DFT results

Task: estimate the Boltzmann equation in PET-OMat, on a structure that the potential relaxed and DFT didn't result for FOV [Pnma] (temperature: 300).
Answer: average phonon thermal conductivity at room temperature from Boltzmann transport with an ML potential 12.64 W/(m·K), BTE-calculated κ_latt in the direction of easiest heat flow at room temperature (ML interatomic potential) 23.00 W/(m·K), lowest principal lattice thermal conductivity (LTC) at room temperature from a phonon BTE calculation with a machine learning potential (MLP) 6.36 W/(m·K), max-to-min anisotropy ratio of the phonon thermal conductivity at room temperature from BTE calculations with a machine-learned force field 3.62, direction-averaged LTC in the isotopically pure limit at room temperature (MLP-based phonon BTE) 12.64 W/(m·K) and average phonon broadening relative to mode frequency at room temperature from the BTE with a machine-learning force field 1.62 %

Task: estimate the Boltzmann equation in PET-MAD, on a structure that the potential relaxed and DFT didn't result for Hf2InO8Sb [Immm] (temperature: 300).
Answer: average phonon thermal conductivity at room temperature from Boltzmann transport with an ML potential 21.38 W/(m·K), BTE-calculated κ_latt in the direction of easiest heat flow at room temperature (ML interatomic potential) 28.39 W/(m·K), lowest principal lattice thermal conductivity (LTC) at room temperature from a phonon BTE calculation with a machine learning potential (MLP) 17.84 W/(m·K), max-to-min anisotropy ratio of the phonon thermal conductivity at room temperature from BTE calculations with a machine-learned force field 1.59, direction-averaged LTC in the isotopically pure limit at room temperature (MLP-based phonon BTE) 21.51 W/(m·K) and average phonon broadening relative to mode frequency at room temperature from the BTE with a machine-learning force field 1.14 %

Task: estimate the Boltzmann equation in PET-MAD, on a structure that the potential relaxed and DFT didn't result for GaSiTe [R-3m] (temperature: 300).
Answer: average phonon thermal conductivity at room temperature from Boltzmann transport with an ML potential 28.71 W/(m·K), BTE-calculated κ_latt in the direction of easiest heat flow at room temperature (ML interatomic potential) 41.48 W/(m·K), lowest principal lattice thermal conductivity (LTC) at room temperature from a phonon BTE calculation with a machine learning potential (MLP) 3.17 W/(m·K), max-to-min anisotropy ratio of the phonon thermal conductivity at room temperature from BTE calculations with a machine-learned force field 13.09, direction-averaged LTC in the isotopically pure limit at room temperature (MLP-based phonon BTE) 33.09 W/(m·K) and average phonon broadening relative to mode frequency at room temperature from the BTE with a machine-learning force field 0.47 %

Q: What does Boltzmann equation in PET-MAD, on a structure that the potential relaxed and DFT didn't give for BCLi [P63/mmc] (temperature: 300)?
A: The average phonon thermal conductivity at room temperature from Boltzmann transport with an ML potential is 77.12 W/(m·K), the BTE-calculated κ_latt in the direction of easiest heat flow at room temperature (ML interatomic potential) is 106.21 W/(m·K), the lowest principal lattice thermal conductivity (LTC) at room temperature from a phonon BTE calculation with a machine learning potential (MLP) is 18.94 W/(m·K), the max-to-min anisotropy ratio of the phonon thermal conductivity at room temperature from BTE calculations with a machine-learned force field is 5.61, the direction-averaged LTC in the isotopically pure limit at room temperature (MLP-based phonon BTE) is 86.33 W/(m·K) and the average phonon broadening relative to mode frequency at room temperature from the BTE with a machine-learning force field is 0.90 %.

Q: What does Boltzmann equation in PET-MAD, on a structure that the potential relaxed and DFT didn't give for Al4GaN5 [R3m] (temperature: 300, grain: 20)?
A: The average phonon thermal conductivity at room temperature from Boltzmann transport with an ML potential is 136.18 W/(m·K), the BTE-calculated κ_latt in the direction of easiest heat flow at room temperature (ML interatomic potential) is 169.98 W/(m·K), the lowest principal lattice thermal conductivity (LTC) at room temperature from a phonon BTE calculation with a machine learning potential (MLP) is 68.59 W/(m·K), the max-to-min anisotropy ratio of the phonon thermal conductivity at room temperature from BTE calculations with a machine-learned force field is 2.48, the direction-averaged LTC in the isotopically pure limit at room temperature (MLP-based phonon BTE) is 141.08 W/(m·K) and the average phonon broadening relative to mode frequency at room temperature from the BTE with a machine-learning force field is 0.22 %.

Task: estimate the Boltzmann equation in PET-MAD, on a structure that the potential relaxed and DFT didn't result for Ca2LuO6Ta [P21] (temperature: 300).
Answer: average phonon thermal conductivity at room temperature from Boltzmann transport with an ML potential 1.70 W/(m·K), BTE-calculated κ_latt in the direction of easiest heat flow at room temperature (ML interatomic potential) 1.84 W/(m·K), lowest principal lattice thermal conductivity (LTC) at room temperature from a phonon BTE calculation with a machine learning potential (MLP) 1.53 W/(m·K), max-to-min anisotropy ratio of the phonon thermal conductivity at room temperature from BTE calculations with a machine-learned force field 1.20, direction-averaged LTC in the isotopically pure limit at room temperature (MLP-based phonon BTE) 1.70 W/(m·K) and average phonon broadening relative to mode frequency at room temperature from the BTE with a machine-learning force field 5.06 %

Q: What does Boltzmann equation in PET-MAD, on a structure that the potential relaxed and DFT didn't give for Cu2O4ScY [R-3m] (temperature: 300)?
A: The average phonon thermal conductivity at room temperature from Boltzmann transport with an ML potential is 12.64 W/(m·K), the BTE-calculated κ_latt in the direction of easiest heat flow at room temperature (ML interatomic potential) is 14.05 W/(m·K), the lowest principal lattice thermal conductivity (LTC) at room temperature from a phonon BTE calculation with a machine learning potential (MLP) is 11.93 W/(m·K), the max-to-min anisotropy ratio of the phonon thermal conductivity at room temperature from BTE calculations with a machine-learned force field is 1.18, the direction-averaged LTC in the isotopically pure limit at room temperature (MLP-based phonon BTE) is 12.75 W/(m·K) and the average phonon broadening relative to mode frequency at room temperature from the BTE with a machine-learning force field is 2.71 %.

Q: What does Boltzmann equation in PET-MAD, on a structure that the potential relaxed and DFT didn't give for MgS2Zn [P-4m2] (temperature: 300)?
A: The average phonon thermal conductivity at room temperature from Boltzmann transport with an ML potential is 20.70 W/(m·K), the BTE-calculated κ_latt in the direction of easiest heat flow at room temperature (ML interatomic potential) is 22.50 W/(m·K), the lowest principal lattice thermal conductivity (LTC) at room temperature from a phonon BTE calculation with a machine learning potential (MLP) is 17.09 W/(m·K), the max-to-min anisotropy ratio of the phonon thermal conductivity at room temperature from BTE calculations with a machine-learned force field is 1.32, the direction-averaged LTC in the isotopically pure limit at room temperature (MLP-based phonon BTE) is 21.95 W/(m·K) and the average phonon broadening relative to mode frequency at room temperature from the BTE with a machine-learning force field is 0.83 %.

Task: estimate the Boltzmann equation in PET-MAD, on a structure that the potential relaxed and DFT didn't result for IPZn2 [Pna21] (temperature: 300).
Answer: average phonon thermal conductivity at room temperature from Boltzmann transport with an ML potential 0.87 W/(m·K), BTE-calculated κ_latt in the direction of easiest heat flow at room temperature (ML interatomic potential) 0.96 W/(m·K), lowest principal lattice thermal conductivity (LTC) at room temperature from a phonon BTE calculation with a machine learning potential (MLP) 0.82 W/(m·K), max-to-min anisotropy ratio of the phonon thermal conductivity at room temperature from BTE calculations with a machine-learned force field 1.17, direction-averaged LTC in the isotopically pure limit at room temperature (MLP-based phonon BTE) 0.88 W/(m·K) and average phonon broadening relative to mode frequency at room temperature from the BTE with a machine-learning force field 4.86 %

Q: What does Boltzmann equation in PET-MAD, on a structure that the potential relaxed and DFT didn't give for RbSb3Sn3 [Pnma] (temperature: 300)?
A: The average phonon thermal conductivity at room temperature from Boltzmann transport with an ML potential is 0.87 W/(m·K), the BTE-calculated κ_latt in the direction of easiest heat flow at room temperature (ML interatomic potential) is 1.79 W/(m·K), the lowest principal lattice thermal conductivity (LTC) at room temperature from a phonon BTE calculation with a machine learning potential (MLP) is 0.33 W/(m·K), the max-to-min anisotropy ratio of the phonon thermal conductivity at room temperature from BTE calculations with a machine-learned force field is 5.39, the direction-averaged LTC in the isotopically pure limit at room temperature (MLP-based phonon BTE) is 0.88 W/(m·K) and the average phonon broadening relative to mode frequency at room temperature from the BTE with a machine-learning force field is 1.66 %.

Q: What does Boltzmann equation in PET-OMat, on a structure that the potential relaxed and DFT didn't give for MgNiO2 [R-3m] (temperature: 300) (remark: without scattering by spins)?
A: The average phonon thermal conductivity at room temperature from Boltzmann transport with an ML potential is 19.93 W/(m·K), the BTE-calculated κ_latt in the direction of easiest heat flow at room temperature (ML interatomic potential) is 21.20 W/(m·K), the lowest principal lattice thermal conductivity (LTC) at room temperature from a phonon BTE calculation with a machine learning potential (MLP) is 17.40 W/(m·K), the max-to-min anisotropy ratio of the phonon thermal conductivity at room temperature from BTE calculations with a machine-learned force field is 1.22, the direction-averaged LTC in the isotopically pure limit at room temperature (MLP-based phonon BTE) is 20.90 W/(m·K) and the a-axis lattice thermal conductivity at room temperature (BTE, machine-learned potential) is 21.20 W/(m·K).

Task: estimate the Boltzmann equation in PET-MAD, on a structure that the potential relaxed and DFT didn't result for LaNb3S6 [P6322] (temperature: 300).
Answer: average phonon thermal conductivity at room temperature from Boltzmann transport with an ML potential 6.04 W/(m·K), BTE-calculated κ_latt in the direction of easiest heat flow at room temperature (ML interatomic potential) 6.94 W/(m·K), lowest principal lattice thermal conductivity (LTC) at room temperature from a phonon BTE calculation with a machine learning potential (MLP) 4.25 W/(m·K), max-to-min anisotropy ratio of the phonon thermal conductivity at room temperature from BTE calculations with a machine-learned force field 1.63, direction-averaged LTC in the isotopically pure limit at room temperature (MLP-based phonon BTE) 6.13 W/(m·K) and average phonon broadening relative to mode frequency at room temperature from the BTE with a machine-learning force field 0.64 %

Measurements on MgO (Fm-3m) find a thermal conductivity of 53 W/(m K) (300 K, time-domain thermoreflectance).
Task: estimate the Boltzmann equation in PET-OMAD, on a structure that the potential relaxed and DFT didn't result for MgO [P63/mmc] (temperature: 300).
Answer: average phonon thermal conductivity at room temperature from Boltzmann transport with an ML potential 74.33 W/(m·K), BTE-calculated κ_latt in the direction of easiest heat flow at room temperature (ML interatomic potential) 121.17 W/(m·K), lowest principal lattice thermal conductivity (LTC) at room temperature from a phonon BTE calculation with a machine learning potential (MLP) 50.91 W/(m·K), max-to-min anisotropy ratio of the phonon thermal conductivity at room temperature from BTE calculations with a machine-learned force field 2.38, direction-averaged LTC in the isotopically pure limit at room temperature (MLP-based phonon BTE) 79.73 W/(m·K) and average phonon broadening relative to mode frequency at room temperature from the BTE with a machine-learning force field 0.76 %

Measurements on AsIn (F-43m) find a thermal conductivity of 0.26 W/(cm K) (300 K).
Q: What does Boltzmann equation in PET-MAD, on a structure that the potential relaxed and DFT didn't give for AsIn [Pbca] (temperature: 300, grain: 50)?
A: The average phonon thermal conductivity at room temperature from Boltzmann transport with an ML potential is 7.16 W/(m·K), the BTE-calculated κ_latt in the direction of easiest heat flow at room temperature (ML interatomic potential) is 8.30 W/(m·K), the lowest principal lattice thermal conductivity (LTC) at room temperature from a phonon BTE calculation with a machine learning potential (MLP) is 6.55 W/(m·K), the max-to-min anisotropy ratio of the phonon thermal conductivity at room temperature from BTE calculations with a machine-learned force field is 1.27, the direction-averaged LTC in the isotopically pure limit at room temperature (MLP-based phonon BTE) is 7.17 W/(m·K) and the average phonon broadening relative to mode frequency at room temperature from the BTE with a machine-learning force field is 1.34 %.

Q: What does Boltzmann equation in PET-MAD, on a structure that the potential relaxed and DFT didn't give for Au4Ga3O8Rh [P63/mmc] (temperature: 300, grain: 50)?
A: The average phonon thermal conductivity at room temperature from Boltzmann transport with an ML potential is 18.67 W/(m·K), the BTE-calculated κ_latt in the direction of easiest heat flow at room temperature (ML interatomic potential) is 22.83 W/(m·K), the lowest principal lattice thermal conductivity (LTC) at room temperature from a phonon BTE calculation with a machine learning potential (MLP) is 16.59 W/(m·K), the max-to-min anisotropy ratio of the phonon thermal conductivity at room temperature from BTE calculations with a machine-learned force field is 1.38, the direction-averaged LTC in the isotopically pure limit at room temperature (MLP-based phonon BTE) is 19.41 W/(m·K) and the average phonon broadening relative to mode frequency at room temperature from the BTE with a machine-learning force field is 1.34 %.

Task: estimate the Boltzmann equation in PET-MAD, on a structure that the potential relaxed and DFT didn't result for BaHfSe3 [Pnma] (temperature: 300).
Answer: average phonon thermal conductivity at room temperature from Boltzmann transport with an ML potential 1.74 W/(m·K), BTE-calculated κ_latt in the direction of easiest heat flow at room temperature (ML interatomic potential) 2.81 W/(m·K), lowest principal lattice thermal conductivity (LTC) at room temperature from a phonon BTE calculation with a machine learning potential (MLP) 1.18 W/(m·K), max-to-min anisotropy ratio of the phonon thermal conductivity at room temperature from BTE calculations with a machine-learned force field 2.37, direction-averaged LTC in the isotopically pure limit at room temperature (MLP-based phonon BTE) 1.76 W/(m·K) and average phonon broadening relative to mode frequency at room temperature from the BTE with a machine-learning force field 1.88 %

Task: estimate the Boltzmann equation in PET-MAD, on a structure that the potential relaxed and DFT didn't result for Co2NaSb3TaV [P3m1] (temperature: 300).
Answer: average phonon thermal conductivity at room temperature from Boltzmann transport with an ML potential 3.54 W/(m·K), BTE-calculated κ_latt in the direction of easiest heat flow at room temperature (ML interatomic potential) 4.95 W/(m·K), lowest principal lattice thermal conductivity (LTC) at room temperature from a phonon BTE calculation with a machine learning potential (MLP) 0.71 W/(m·K), max-to-min anisotropy ratio of the phonon thermal conductivity at room temperature from BTE calculations with a machine-learned force field 7.00, direction-averaged LTC in the isotopically pure limit at room temperature (MLP-based phonon BTE) 3.55 W/(m·K) and average phonon broadening relative to mode frequency at room temperature from the BTE with a machine-learning force field 1.32 %

Experimentally, O2Ti (phase not stated) has a thermal conductivity of 8.48 W/(m K) (polycrystal, 300 K).
Q: What does Boltzmann equation in PET-MAD, on a structure that the potential relaxed and DFT didn't give for O2Ti [I41/amd] (temperature: 300)?
A: The average phonon thermal conductivity at room temperature from Boltzmann transport with an ML potential is 8.26 W/(m·K), the BTE-calculated κ_latt in the direction of easiest heat flow at room temperature (ML interatomic potential) is 9.99 W/(m·K), the lowest principal lattice thermal conductivity (LTC) at room temperature from a phonon BTE calculation with a machine learning potential (MLP) is 4.79 W/(m·K), the max-to-min anisotropy ratio of the phonon thermal conductivity at room temperature from BTE calculations with a machine-learned force field is 2.09, the direction-averaged LTC in the isotopically pure limit at room temperature (MLP-based phonon BTE) is 8.28 W/(m·K) and the average phonon broadening relative to mode frequency at room temperature from the BTE with a machine-learning force field is 4.60 %.

Task: estimate the Boltzmann equation in PET-OMat, on a structure that the potential relaxed and DFT didn't result for FFeGeO3 [Amm2] (temperature: 300, grain: 20).
Answer: average phonon thermal conductivity at room temperature from Boltzmann transport with an ML potential 17.59 W/(m·K), BTE-calculated κ_latt in the direction of easiest heat flow at room temperature (ML interatomic potential) 31.87 W/(m·K), lowest principal lattice thermal conductivity (LTC) at room temperature from a phonon BTE calculation with a machine learning potential (MLP) 6.91 W/(m·K), max-to-min anisotropy ratio of the phonon thermal conductivity at room temperature from BTE calculations with a machine-learned force field 4.61, direction-averaged LTC in the isotopically pure limit at room temperature (MLP-based phonon BTE) 17.89 W/(m·K) and average phonon broadening relative to mode frequency at room temperature from the BTE with a machine-learning force field 1.31 %

Task: estimate the Boltzmann equation in PET-MAD, on a structure that the potential relaxed and DFT didn't result for Ge2OSi6Y [R-3m] (temperature: 300).
Answer: average phonon thermal conductivity at room temperature from Boltzmann transport with an ML potential 22.11 W/(m·K), BTE-calculated κ_latt in the direction of easiest heat flow at room temperature (ML interatomic potential) 29.37 W/(m·K), lowest principal lattice thermal conductivity (LTC) at room temperature from a phonon BTE calculation with a machine learning potential (MLP) 7.58 W/(m·K), max-to-min anisotropy ratio of the phonon thermal conductivity at room temperature from BTE calculations with a machine-learned force field 3.87, direction-averaged LTC in the isotopically pure limit at room temperature (MLP-based phonon BTE) 23.87 W/(m·K) and average phonon broadening relative to mode frequency at room temperature from the BTE with a machine-learning force field 0.59 %

Task: estimate the Boltzmann equation in PET-OMat, on a structure that the potential relaxed and DFT didn't result for Fe2TeO6 [P42/mnm] (temperature: 300).
Answer: average phonon thermal conductivity at room temperature from Boltzmann transport with an ML potential 16.41 W/(m·K), BTE-calculated κ_latt in the direction of easiest heat flow at room temperature (ML interatomic potential) 20.23 W/(m·K), lowest principal lattice thermal conductivity (LTC) at room temperature from a phonon BTE calculation with a machine learning potential (MLP) 14.50 W/(m·K), max-to-min anisotropy ratio of the phonon thermal conductivity at room temperature from BTE calculations with a machine-learned force field 1.40, direction-averaged LTC in the isotopically pure limit at room temperature (MLP-based phonon BTE) 16.62 W/(m·K) and average phonon broadening relative to mode frequency at room temperature from the BTE with a machine-learning force field 1.28 %

When PtP2 (Pa-3) is measured, the thermal conductivity is 0.26 W/(cm K) (polycrystal, 300 K, hot-pressed sample).
Task: estimate the Boltzmann equation in PET-MAD, on a structure that the potential relaxed and DFT didn't result for PtP2 [Pa-3] (temperature: 300).
Answer: average phonon thermal conductivity at room temperature from Boltzmann transport with an ML potential 47.45 W/(m·K), BTE-calculated κ_latt in the direction of easiest heat flow at room temperature (ML interatomic potential) 47.45 W/(m·K), lowest principal lattice thermal conductivity (LTC) at room temperature from a phonon BTE calculation with a machine learning potential (MLP) 47.45 W/(m·K), max-to-min anisotropy ratio of the phonon thermal conductivity at room temperature from BTE calculations with a machine-learned force field 1.00, direction-averaged LTC in the isotopically pure limit at room temperature (MLP-based phonon BTE) 48.77 W/(m·K) and average phonon broadening relative to mode frequency at room temperature from the BTE with a machine-learning force field 0.30 %

Task: estimate the Boltzmann equation in PET-MAD, on a structure that the potential relaxed and DFT didn't result for FeH6LiLu [P63mc] (temperature: 300).
Answer: average phonon thermal conductivity at room temperature from Boltzmann transport with an ML potential 8.16 W/(m·K), BTE-calculated κ_latt in the direction of easiest heat flow at room temperature (ML interatomic potential) 8.43 W/(m·K), lowest principal lattice thermal conductivity (LTC) at room temperature from a phonon BTE calculation with a machine learning potential (MLP) 8.02 W/(m·K), max-to-min anisotropy ratio of the phonon thermal conductivity at room temperature from BTE calculations with a machine-learned force field 1.05, direction-averaged LTC in the isotopically pure limit at room temperature (MLP-based phonon BTE) 8.20 W/(m·K) and average phonon broadening relative to mode frequency at room temperature from the BTE with a machine-learning force field 3.20 %

Q: What does Boltzmann equation in PET-MAD, on a structure that the potential relaxed and DFT didn't give for Al4C4Si [P63mc] (temperature: 300)?
A: The average phonon thermal conductivity at room temperature from Boltzmann transport with an ML potential is 18.93 W/(m·K), the BTE-calculated κ_latt in the direction of easiest heat flow at room temperature (ML interatomic potential) is 21.75 W/(m·K), the lowest principal lattice thermal conductivity (LTC) at room temperature from a phonon BTE calculation with a machine learning potential (MLP) is 13.31 W/(m·K), the max-to-min anisotropy ratio of the phonon thermal conductivity at room temperature from BTE calculations with a machine-learned force field is 1.63, the direction-averaged LTC in the isotopically pure limit at room temperature (MLP-based phonon BTE) is 19.03 W/(m·K) and the average phonon broadening relative to mode frequency at room temperature from the BTE with a machine-learning force field is 1.30 %.